Calculated properties

Task: estimate the EAM (force field) result for AgAl (P-3m1) (remark: doubtful: it relaxed to a cell whose proportions differ from the given one's by over 8%).
Answer: volume per atom 17.0 Å3/atom
Experimentally, AgAl (R-3m) has a volume of 17.18 Å³/atom (diffraction).

Task: estimate the DFT (r2SCAN) result for fcc Cu (-2.4% biaxial strain in the (001) plane).
Answer: volume per atom 11.3 Å3/atom
In experiments on unstrained Cu (Fm-3m), the volume is 11.81 Å³/atom (diffraction).

Q: What does DFT (r2SCAN) give for γ-TiAl (P4/mmm) (at 15 GPa)?
A: The volume per atom is 14.5 Å3/atom.

Task: estimate the GFN1-xTB (tight binding) result for In2PAs (R-3m).
Answer: volume per atom 19.6 Å3/atom

Q: What does DFT (PBEsol) give for Sc2InAlN4 (R-3m)?
A: The volume per atom is 10.8 Å3/atom.

Q: What does PET-OMat-S (machine-learned potential) give for Li2CN2 (I4/mmm) (at 9 GPa)?
A: The volume per atom is 10.3 Å3/atom.
Experiment gives Li2CN2 (I4/mmm) at ambient pressure a volume of 11.78 Å³/atom (diffraction).

Task: estimate the DFT (PBE) result for hcp Mg (P63/mmc) (+4.5% biaxial strain in the (10-10) plane).
Answer: volume per atom 24.0 Å3/atom
In experiments on unstrained Mg (P63/mmc), the volume is 23.24 Å³/atom (diffraction).

Task: estimate the DFT (r2SCAN) result for Ir2P (Fm-3m).
Answer: volume per atom 14.2 Å3/atom
Measurements on Ir2P (Fm-3m) find a volume of 14.19 Å³/atom (diffraction).